DFT results

TaFeSr$_2$O$_6$(0 0 1) surface [#14] / r2SCAN / surface energy: 1.26 J/m²
Zr2Co2In [P4/mbm] / r2SCAN / volume: 17.4 Å³ per atom
Ge$_{2}$Mn$_{2}$Pr [I4/mmm, tetragonal] / r2SCAN (remark: 4f moments left out) / largest atomic moment: 3.67 μB / magnetisation: 0.00 T / size of the spin polarisation at Fermi level: 0.00 % / lead of parallel spins over the best other order: -81 meV per magnetic atom; vs expt.: ordered moment = 2.8 μB (for Mn, 2 K, neutron diffraction), saturation moment per atom = 1.18 μB (single crystal, 0 K, magnetization)
L12 Co$_3$Ti(1 1 0) surface / r2SCAN / surface energy: 2.69 J/m²
Pd$_9$HfLa$_2$ [#123] / the Boltzmann equation for a metal (on r²SCAN's electron-phonon coupling, with PBEsol's spin-orbit correction) / mean free path of electrons at 300 K in r2SCAN, with any correction for spin-orbit coupling: 23.4 nm / phonon-limited resistivity at 300 K in r2SCAN, with any correction for spin-orbit coupling: 10.96 μΩ cm / resistivity at 300 K of a square wire 8 nm wide in r2SCAN, with any correction for spin-orbit coupling: 20.2 μΩ cm / Drude lifetime of the electrons at 300 K in r2SCAN, with any correction for spin-orbit coupling: 30.9 fs / ratio of the highest to the lowest resistivity by direction: 1.02 / phonon-limited resistivity at 300 K along the best direction: 10.80 μΩ cm
Hf$_2$CAs [#194] / r2SCAN / volume: 15.8 Å³ per atom
hexagonal Mn$_3$Ge / r2SCAN / formation energy: -0.12 eV per atom
MoAl$_2$O$_6$ [#136], wavelength: 193, thickness: 2000, diameter: 80, bias: 5, gap: HSE06, bands: hse06 / a photodiode's simulation (drift-diffusion, with HSE06's gap and carriers and r²SCAN's spectrum) / photodiode bandwidth: 2.76 GHz / quantum efficiency at 193 nm: 100 % / bandwidth-efficiency product: 2.76 GHz / saturation current density: 365.9 A/cm²